Calculated properties

In3N2P in Cc, neutral O in an interstitial position, 36-atom cell, from the pure elements
functional: rMS-RPBEl
remark: doubtful: it includes the strain energy of another functional's geometry
formation energy: -0.7 eV

BaIr in P63/mmc
functional: MS0
density of states within about 0.4 eV of the Fermi level: 1.139 states/eV per atom

La2AuZn4Al3 in P-4m2, neutral Au on the Zn site (site 1 of 3), 30-atom cell
functional: DFT-PBEsol
density of states within about 0.4 eV of the Fermi level: 0.530 states/eV per atom

CaNi2SiAs(1 0 0) surface in I4mm, 6.0 Å film
functional: PET-OMat-S (machine-learned potential)
surface energy: 1.1 J/m2

FeSeS(0 1 0) surface in P21/c, 11.0 Å film
functional: DFT-HSE06
remark: doubtful: the k-points may have missed a band edge, or a crossing of bands
ionization energy: 5.6 eV

V8Sn(1 0 1) surface in I4/mmm, 11.5 Å film
functional: DFT-PBEsol
work function: 3.7 eV

TeOSe in P21/m
functional: RS-DDH
calculated widest gap near the Fermi level: 1.796 eV
calculated gap between filled and empty levels: 1.796 eV

Sc2VAlO6 in R3, Al-site Si, 1 in 4
functional: DFT-PBEsol
substitution energy: 1.4 eV

Ti2Co3Ni in R-3m, Ti-site Mn, 1 in 8
functional: DFT-r2SCAN
remark: doubtful: the cells may be in different spin or electronic states, so their differences needn't come from the stated change
density of states within about 0.4 eV of the Fermi level: 0.914 states/eV per atom

CaYAgS3 in C2/m, S-site Cl (next to 4 Ag and 2 Y), 1 in 18
functional: PET-OMat-S+D3(BJ) (machine-learned potential)
substitution energy: -0.1 eV

distrontium silicate(0 0 1) surface in Fddd, 9.7 Å film
functional: mTASK
ionization energy: 5.6 eV

Ca2MgSe3(1 0 0) surface in Immm, 8.1 Å film
functional: DFT-r2SCAN
electron affinity: 2.9 eV

ordered Ca2Pb3As3O12Br0.5Cl0.5 in P-3
functional: DFT (LDA)
remark: doubtful: it includes the strain energy of another functional's geometry
energy of mixing from Ca2Pb3As3O12Cl and Ca2Pb3As3O12Br in the P63/m structure: 0.144 meV/atom

Fr2NaAsBr6(1 1 0) surface in Fm-3m, 11.7 Å film
functional: GAM
ionization energy: 5.9 eV

In3Te(1 1 0) surface in Pnma, 8.8 Å film
functional: OFR2
remark: doubtful
density of states within about 0.2 eV of the Fermi level: 0.232 states/eV per atom

D022 NbAl3 in I4/mmm, neutral Nb vacancy, 36-atom cell
functional: DFT-PBEsol
density of states within about 0.4 eV of the Fermi level: 0.224 states/eV per atom

anhydrous lithium hydroxide in Ama2
functional: DFT-PBEsol
volume: 8 Å³/atom
experimental value: LiOH (P4/nmm): volume = 9.08 Å³/atom (diffraction)

Mg4STe3 in Pmm2, neutral Mg vacancy (next to 4 Te), 32-atom cell, from the pure elements
functional: r2SCAN+D3(BJ)-ATM
remark: doubtful: it includes the strain energy of another functional's geometry
formation energy: 4.4 eV

TaMo3Ge7Si in Pm
functional: HSEsol
density of states within about 0.4 eV of the Fermi level: 0.175 states/eV per atom

CdNiF4, thin (010)-oriented layer, about 10 Å thick ({110} on the underlying tetragonal axes), with Br for the outermost F
functional: DFT-HSE06
remark: doubtful
calculated band gap: 1.6 eV

ordered Mg0.4Hg0.2Zn0.4Te(1 0 0) surface in Imm2, 6.7 Å film
functional: DFT-HSE06
electron affinity: 3.3 eV

SiN2 in Pa-3, (110) surface, 9.4 Å film
functional: DFT-PBEsol
surface energy: 4.6 J/m2

hexagonal mercury monoxide, Hg-site Co, 1 in 12
functional: MS-B86bl
remark: doubtful
calculated widest gap near the Fermi level: 0.308 eV
experimental value: undoped HgO (montroydite, Pnma): band gap = 1.9 eV

Ba5Hf4S13 in I4/mmm, Ba-site Rb (site 2 of 3), 1 in 10
functional: DFT-r2SCAN
substitution energy: 3.3 eV

SrPtZn(10-10) surface in P-62m, 6.3 Å film
functional: DFT-HSE06
density of states within about 0.2 eV of the Fermi level: 0.246 states/eV per atom

CaCdPH(11-20) surface in P63mc, 8.4 Å film
functional: HISS
ionization energy: 5.0 eV

Ti3In in Pm-3n, neutral Ti on the In site, 32-atom cell, In-rich
functional: PET-MAD-S 1.6 (machine-learned potential)
formation energy: 1.2 eV

Pt3TeS4Se, neutral Se on the S site (site 2 of 2) in a sheet, 36-atom cell
functional: DFT-PBEsol
remark: doubtful
ionization energy: 5.4 eV

La3Pt2Ge2 in Immm
functional: DFT-HSE06
density of states within about 0.4 eV of the Fermi level: 0.562 states/eV per atom

ordered Ba0.5Sr0.5PtPb3 in Amm2
functional: DFT (LDA)
volume: 28 Å³/atom

InGa2Al3Sb6 in R3
functional: DFT-r2SCAN
hole mass (harmonic mean over directions): 0.138 m_e

LaAuAsH in P3m1, As-site S, 1 in 8
functional: DFT-HSE06
calculated widest gap near the Fermi level: 0.739 eV
calculated gap between filled and empty levels: 0.000 eV